DFT results

We ran B3LYP on zinc orthotitanate (P4_122) and found that its static permittivity is 24.9. When Zn2TiO4 (alloy, Fd-3m) is measured, the static permittivity is 20 (dielectric resonator).